DFT results

elpasolite dipotassium sodium hexafluoroaluminate(110) surface, 8.6 Å slab by HSE06@PBE -> calculated band gap 7.4 eV
YAl3O6 [Cm] by GGA-PBE -> calculated band gap 3.9 eV
SO6I2 [C2/c] by DFT-LDA -> calculated band gap 1.6 eV
FeCo2NiB2 [Fmm2] by optB86b-vdW -> calculated band gap 0.0 eV
table salt, thin film exposing the (110) face, thickness ~8 Å, K replacing the outermost Na atoms by LAK -> calculated band gap 5.1 eV
MgSn5O6 [Pmm2], 2D sheet, 2-layer-thick film by HSE06@PBE -> calculated band gap 1.5 eV
YScInN3 [I4mm] by DFT-LDA -> calculated band gap 0.5 eV
HfZrN2Cl2 [R3m], 2D sheet, 2-layer-thick film by GGA-PBEsol -> calculated band gap 1.8 eV
NiFe(10-10) surface [R-3m], 4.4 Å slab by GGA-PBE -> calculated band gap 0.0 eV
Pt3ZnO6 [Cmmm] by HSE -> calculated band gap 1.2 eV
c-silicon by HSE -> calculated band gap 1.2 eV; vs lab value: band gap 1.12 eV (diamond structure)
In2SeS(100) surface [Pmn2_1], 8.2 Å slab by DFT-LDA -> calculated band gap 1.2 eV
molybdenum monocarbide(110) surface [F-43m], 11.5 Å slab by GGA-PBE -> calculated band gap 0.0 eV; vs lab value: bulk MoC (NaCl type, Fm-3m): band gap 0 eV (a metal, no gap)
ScInO3 [R3c] by GW (G₀W₀@PBE) -> calculated band gap 4.2 eV
W2MoTe4Se2, sheet by GGA-PBEsol -> calculated band gap 1.3 eV
NaSb(001) surface [P2_1/c], 5.5 Å slab by GGA-PBEsol -> calculated band gap 1.2 eV; vs lab value: bulk NaSb (monoclinic, P21/c): band gap 0.8 eV (approximate)
CdZnS2(11-20) surface [R3m], 8.0 Å slab by PBE+D3(BJ) -> calculated band gap 2.0 eV
Pb2STe(11-20) surface [P3m1], 8.6 Å slab by HSE06@PBE -> calculated band gap 1.0 eV
zincblende magnesium telluride(110) surface, 20.7 Å slab by HSE -> calculated band gap 3.2 eV; vs lab value: bulk MgTe (F-43m): band gap 3.5 eV (quoted in the Experimental column of Table 1)
Se [C2] by HSE06@PBE -> calculated band gap 1.0 eV; vs lab value: Se (hexagonal tellurium structure): band gap 1.8 eV (298 K)
SnGe [F-43m], (110) surface, 6.6 Å film, hydrogen-capped by optB88-vdW -> calculated band gap 0.9 eV
HfSnO4 [P2/c], (001) surface, 7.9 Å film by HSE06@PBE -> calculated band gap 3.8 eV
rhombohedral germanium monotelluride(11-20) surface, 16.9 Å slab by HSE06@PBE -> calculated band gap 1.0 eV; vs lab value: bulk GeTe (R3m): optical gap 0.5 eV
Li2TaNbO6 [C2] by GGA-PBE -> calculated band gap 3.8 eV
cubic aluminum nitride(110) surface [F-43m], 4.6 Å slab by HSE06@PBE -> calculated band gap 2.9 eV; vs lab value: bulk AlN (zincblende, F-43m): band gap 5.4 eV (indirect)
Sn2SSe(11-20) surface [R-3m], 10.5 Å slab by DFT-LDA -> calculated band gap 0.0 eV
Ru4Te5Se3 [R3] by GGA-PBEsol (remark: doubtful: the gap is so narrow that the bands may be crossed or inverted) -> calculated band gap 0.1 eV
ScAlIn2O6 [R3] by HSE -> calculated band gap 4.4 eV
InGaSb2 [Pmn21] by r2SCAN+D3(BJ)-ATM -> calculated band gap 0.2 eV; vs lab value: Ga0.5In0.5Sb (alloy, F-43m): band gap 0.43 eV
monoclinic germanium phosphide [C2/m], 2D sheet, 2-layer-thick film by PBE0@PBE -> calculated band gap 2.3 eV; vs lab value: bulk GeP (C2/m): band gap 0.9 eV
MgZnSi2O6 [R3] by HSE06@PBE -> calculated band gap 6.6 eV
Mo2Cr(110) surface [I4/mmm], 4.3 Å slab by rVV10 (remark: doubtful) -> calculated band gap 0.0 eV